formula & symmetry & system & theory & theoretical energy band gap [eV] & observed \\
\hline
monoclinic Ba$_{3}$SrBe$_{2}$As$_{4}$ & Cm & - & WC & 0.00 & - \\
trigonal Ag$_{2}$Ga$_{2}$S$_{3}$Te & P3m1 & - & LAK & 0.00 & - \\
Ge4SnSSe4 & R3m & +1.5% uniaxial strain along [1-100] & HSE06 & 0.54 & - \\
SrCaO2 & Pnma & - & r²SCAN+D3(BJ)-ATM & 3.73 & - \\
tetragonal BAl$_{4}$As$_{4}$Sb & I$\bar{4}$m2 & [100]–[001] shear strain: +1.5% & PBEsol & 0.26 & - \\
orthorhombic Ti$_{6}$Nb$_{2}$MoNi$_{3}$ & Cmmm & - & HSE06 & 0.00 & - \\
alpha-germanium monotelluride & R3m & (0001)-plane biaxial strain: +0.5% & HSE06 & 0.81 & unstrained GeTe (distorted rock salt, R3m): band gap = 0.6 eV \\
vacancy-ordered double perovskite cesium zirconium bromide & - & lattice fixed to that of Rb$_{2}$ZrBr$_{6}$ & HSE06 & 3.80 & Cs2ZrBr6 (Fm-3m): optical gap = 3.76 eV (nanostructure, UV-visible absorption onset) \\
orthorhombic GaAl$_{3}$AsSb$_{3}$ & Amm2 & - & PBE0 & 1.16 & - \\
cubic strontium chloride & - & (001)-plane biaxial strain: -1.5% & GW (G0W0@PBE) & 7.64 & unstrained SrCl2 (Fm-3m): band gap = 7.5 eV (Cl K and L2) \\
rhombohedral LuScSe$_{2}$ & R$\bar{3}$m & - & AM05 & 0.00 & - \\
tetragonal ZnZrN$_{2}$ & I$\bar{4}$2d & - & HSE06 & 3.03 & - \\
monoclinic Hg$_{3}$NBr$_{3}$ & Pm & - & PBEsol & 0.35 & - \\
tetragonal MgRu$_{2}$B$_{2}$ & P4/mbm & - & HSE06 & 0.00 & - \\
tetragonal PtAgCuAl & P4$_{2}$/mmc & - & HSE06 & 0.00 & - \\
cubic mercuric telluride & F$\bar{4}$3m & (001)-plane biaxial strain: -1.5% & PBEsol & 0.00 & unstrained HgTe (F-43m): band gap = 0.0 eV (300 K) \\